{"formula": "NaGdI4", "sg": "P2/c, #13", "xc": "an estimate of Ce³⁺'s light (PBEsol ΔSCF and a learned potential's force constants)", "predicted Stokes shift ΔS of the Ce³⁺ activator [eV]": 0.20, "estimated FWHM of each of the two Ce³⁺ emission bands at 300 K [meV]": 172}